First-principles data

crystal  space group  system  method  result  measured
ordered In0.75Ga0.25As  Pmm2  -  DFT (r2SCAN)  calculated bandgap energy 0.17 eV  In0.75Ga0.25As (alloy, F-43m): band gap = 0.57 eV (13 K, photoluminescence)
IrRhZn4Si2  P-6m2  -  PET-OMAD-S (machine-learned potential)  stiffness matrix element C44 52.33 GPa; ν_VRH 0.318; isotropic aggregate VP 5.141 km s⁻¹; transverse sound velocity vt of the polycrystalline aggregate 2.654 km s⁻¹; elastic-constant Debye temperature TD 363.5 K  -
TaAu  P4/mmm  -  WC  lowest Γ-point phonon frequency excluding acoustic modes (imaginary reported as negative) 109.6 cm-1  -
lonsdaleite Si  -  +3% [1-100]/[0001] shear strain  SCC-DFTB (tight binding)  lowest Γ-point phonon frequency excluding acoustic modes (imaginary reported as negative) 125.4 cm-1  -
In2Ga4AlP7  Imm2  +1% uniaxial strain along [100]  HISS  calculated minimum direct band gap 2.245 eV  -
ScAgCuCd  F-43m  -  hybrid DFT (HSE06)  lowest Γ-point phonon frequency excluding acoustic modes (imaginary reported as negative) 93.64 cm-1  -
AlBNP  Pmm2  -1% (010) biaxial strain  DFT (r2SCAN)  cell volume per atom 11.0 Å3/atom  -
Mg2ScZn6  P6/mmm  -  r2SCAN+D3(BJ)-ATM  density of states N(E) averaged over approximately EF ± 0.2 eV 0.454 states/eV per atom  -